TlNi2Se2 (I4/mmm): theory against experiment

Volume: calculated: DFT-PBE 20.6 Å³/atom; WC 19.15 Å³/atom; r²SCAN+rVV10 19.68 Å³/atom; DFT-PBEsol 19.08 Å³/atom; DFT-r2SCAN 20.22 Å³/atom; MACE-MPA-0 (machine-learned potential) 20.21 Å³/atom; SevenNet-l3i5 (machine-learned potential) 20.21 Å³/atom; PET-OMAD-S (machine-learned potential) 19.01 Å³/atom; DFT (LDA) 18.63 Å³/atom | measured: 20.04 Å³/atom (diffraction)
Lattice constant a: calculated: DFT-PBE 3.91 Å; DFT-PBEsol 3.809 Å; DFT-r2SCAN 3.877 Å | measured: 3.888 Å (diffraction); 3.87 Å (ThCr2Si2-type tetragonal, 300 K, powder XRD)
Band gap: calculated: DFT-PBE 0.00 eV; WC 0.00 eV; DFT-HSE06 0.00 eV; LAK 0.00 eV; DFT-r2SCAN 0.00 eV; DFT (LDA) 0.00 eV; AM05 0.00 eV; DFT-PBEsol 0.00 eV; revTPSS 0.00 eV; rVV10 0.00 eV; r²SCAN+rVV10 0.00 eV | measured: 0 eV (metallic, no gap)
Lattice constant c: calculated: DFT-PBEsol 13.16 Å; DFT-PBE 13.5 Å; DFT-r2SCAN 13.37 Å | measured: 13.41 Å (diffraction); 13.413 Å (diffraction); 13.43 Å (ThCr2Si2-type tetragonal, 300 K, powder XRD)
Debye temperature: calculated: DFT-r2SCAN 197 K | measured: 175 K (single crystal, calorimetric, T^3 term of normal-state heat capacity below 4 K)
Plasma energy: calculated: DFT-PBE 3.814 eV; r²SCAN, from the optical spectrum 2.67 eV; DFT-PBEsol 4.066 eV; DFT-r2SCAN 2.64 eV | measured: 4.51 eV (roughly, in the basal plane, with narrow and broad Drude terms together, at 300 K, by optical reflectance, on a single crystal)